Calculated properties

HfPtSi (F-43m), at 16 GPa; MACE-MPA-0 (machine-learned potential); cell volume per atom 17.5 A^3/atom [experimental value: HfPtSi (Pnma) at ambient pressure: volume 15.91 Å³/atom (diffraction)]
PtVSe4 (No. 164); PBE+D3(BJ); mass per unit volume 7.763 g/cm3; average distance from each atom to its closest neighbor 2.512 Å; unit-cell parameter a 3.615 Å; c 10.62 Å; ⟨d⟩ from the V site to its 6 NNs 2.529 Å
AlIn3As4 (No. 8); PBEsol; cell volume per atom 26.7 A^3/atom
GaAl3Sb4 (Pmm2); r2SCAN; average DOS within approximately ±0.2 eV of the Fermi level 0.590 states/eV per atom
Cd2SSe (P63mc); SevenNet-l3i5 (machine-learned potential); cell volume per atom 28.1 A^3/atom
AsGaSb2N4 (No. 6), fixed AsGaAl2N4 cell; PBEsol; average DOS within approximately ±0.2 eV of the Fermi level 0.288 states/eV per atom
Ba2CuSe3 (P-6); PBEsol; electronic DOS g(E_F) 1.460 states/eV per atom
AlScSb2 (No. 160); rSCAN (remark: doubtful: it includes the strain energy of another functional's geometry); formation energy -0.40 eV/atom
tetragonal VIr; PW91; cell volume per atom 13.9 A^3/atom [experimental value: volume 13.79 Å³/atom (diffraction)]
molybdenum disilicide (No. 225); PBE; cell volume per atom 16.7 A^3/atom [experimental value: MoSi2 (I4/mmm): volume 13.42 Å³/atom (diffraction)]
VTiZr2Si4 (No. 25), at 6 GPa; LAK; calculated band gap E_g 0.00 eV
VTa3O10 (No. 6), at 6 GPa; PBEsol; cell volume per atom 11.4 A^3/atom
ZrSi7C8 (No. 6); TPSS (remark: doubtful); harmonic mean of the directional hole effective masses 1.254 m_e
beta-tridymite silica (No. 194), ε_[0001] = +1.6%, uniaxial; Vashishta (force field) (remark: without LO-TO splitting); ω_max(Γ) 554 cm⁻¹ [experimental value: unstrained SiO2 (P42/mnm): highest zone-centre phonon 966.2 cm⁻¹ (Raman)]
cubic perovskite strontium titanate, ε_[110] = -1%, uniaxial; LDA; cell volume per atom 11.4 A^3/atom [experimental value: unstrained SrTiO3 (Pm-3m): volume 11.91 Å³/atom (diffraction)]
Zr2YKO6 (No. 123), fixed KLaZr2O6 cell; SCAN (remark: doubtful); harmonic mean of the directional hole effective masses 1.362 m_e
SnTi2ZrTe8 (No. 12); PBE+D3(BJ); cell volume per atom 28.1 A^3/atom
LiAgFeTe2 (C2/m), at 6 GPa; PBEsol (remark: not the ground state); calculated band gap E_g 0.00 eV
GeSi7 (No. 12), (010) in-plane biaxial strain of -1.5%; MACE-MPA-0 (machine-learned potential); strain-induced change in total energy 5.147 meV atom⁻¹; mean in-plane stress σ_∥ (positive = tensile) -2.719 GPa
CdPbSe2 (No. 8); HSE06@PBE; calculated band gap E_g 1.62 eV
ScNb2 (P63/mmc); PBE; average DOS within approximately ±0.2 eV of the Fermi level 1.156 states/eV per atom
inverse trirutile WCr2O6, spin-paired calculation; r2SCAN (remark: doubtful: it includes the strain energy of another functional's geometry); energy difference ΔE relative to the ferromagnetically initialised solution 1787 meV per Cr atom
monoclinic indium monoselenide (No. 12); HSE06@PBE; calculated minimum direct band gap 1.593 eV [experimental value: InSe (rhombohedral, R3m): smallest direct gap 1.35 eV]
In2GaAlN4 (Cm); r2SCAN; cell volume per atom 13.1 A^3/atom
Ag2Y (No. 139), [110], [001] shear strain component = +2.25%; MACE-MPA-0 (machine-learned potential); lowest optical phonon frequency at Γ (imaginary shown as negative) 94.77 cm⁻¹
ScNbO4 (Cmmm), +2.4% biaxial strain in the (010) plane; PBE; harmonic mean of the directional hole effective masses 2.150 m_e; strain-induced change in total energy 21.74 meV atom⁻¹; mean in-plane stress σ_∥ (positive = tensile) 11.65 GPa
Sn2ZnCdO6 (No. 146), (10-10) in-plane biaxial strain of -0.75%; PBEsol; electron band mass 0.18 m_e
Ge5Si3 (No. 156), ε_[11-20] = +0.5%, uniaxial; PBE; strain-induced change in total energy 0.223 meV atom⁻¹; uniaxial stress σ (positive in tension) 0.670 GPa
Zr2CN (No. 12); PBEsol; average DOS within approximately ±0.4 eV of the Fermi level 0.257 states/eV per atom; ΔE vs. C2/m order 1.137 meV atom⁻¹
ScSbSeTe2, freestanding sheet, -1% uniaxial strain along the shortest lattice vector; HSE06 (remark: doubtful: the k-points may have missed a band edge, or a crossing of bands); VBM depth below vacuum 6.20 eV
Ba2H3NO6 (No. 189); r2SCAN; cell volume per atom 13.2 A^3/atom [experimental value: volume 13.09 Å³/atom (150 K, diffraction)]
Cd2Nb2O7 (Fd-3m); PBEsol; unit-cell parameter a 10.37 Å; mass per unit volume 6.226 g/cm3; average distance from each atom to its closest neighbor 2.041 Å [experimental value: a = 10.372 Å (pyrochlore, 298 K, cubic phase), density 6.28 g/cm³ (cubic, 298 K)]